First-principles data

[BLYP] orthorhombic SiS2 (remark: it relaxed far from the starting structure): mean atomic volume = 90.7 Å³ per atom; vs experiment: volume 24.96 Å³/atom (diffraction)
[revPBE+D3] AlB2-type MnB2: enthalpy of formation = -0.39 eV per atom; vs experiment: formation enthalpy -94.2 kJ/mol (298 K)
[MS2] Mn3Ta2O8 (space group #88): a-axis length = 11.220 angstrom, c-axis lattice parameter = 9.775 angstrom; vs experiment: a = 11.213, c = 9.772 Å (tetragonal anion-deficient fluorite-related, single crystal, 100 K, single-crystal XRD)
[revPBE+D3] Ti3GeC2 (space group P63/mmc): mean atomic volume = 11.8 Å³ per atom
[PBE0] sillenite-type Bi12GeO20: elastic constant C33 = 121 GPa, elastic constant C44 = 21.6 GPa, elastic constant C66 = 21.6 GPa; vs experiment: C44 25.5 GPa (cubic, single crystal)
[B3LYP] Na2CdGe2Se6 (space group #9) (remark: it relaxed far from the starting structure): calculated smallest direct gap = 2.57 eV
[PBEsol] rutile CrO2 (space group P42/mnm): enthalpy of formation = -1.97 eV per atom; vs experiment: formation enthalpy -598 kJ/mol (298 K)
[HSEsol] 2H-GaS: a-axis length = 3.561 angstrom, c-axis lattice parameter = 16.101 angstrom; vs experiment: a = 3.57, c = 15.4 Å (hexagonal)
[G0W0@HSE06] CaZn2N2 (space group P-3m1), on the r2SCAN structure: calculated smallest direct gap = 2.24 eV; vs experiment: band gap 1.8 eV (trigonal P-3m1, powder, 300 K, diffuse reflectance)
[PBE] CeCu2Si2 (space group I4/mmm): enthalpy of formation = -0.58 eV per atom
[vdW-DF-cx] γ-Ag2WO4 (space group #227): calculated Eg = 1.56 eV; vs experiment: band gap 3.21 eV (powder, diffuse reflectance)
[BEEF-vdW] C15 Laves phase CeIr2: net magnetization = 0.00 μB per atom